Cu2ZnO4 in I41/a; PET-OMAD-S (machine-learned potential); volume 10.2 Å³/atom
Au₄NF in I4̄m2, no. 119; DFT-r2SCAN; volume 16.9 Å³/atom
α-Ga2O3 in R-3c; DFT-PBEsol; volume 9.7 Å³/atom [measured: Ga2O3 (C2/m): volume = 10.44 Å³/atom (273 K, diffraction)]
ZrPt₃Se₈ in C2/m, no. 12; PBE+D3(BJ); volume 21.3 Å³/atom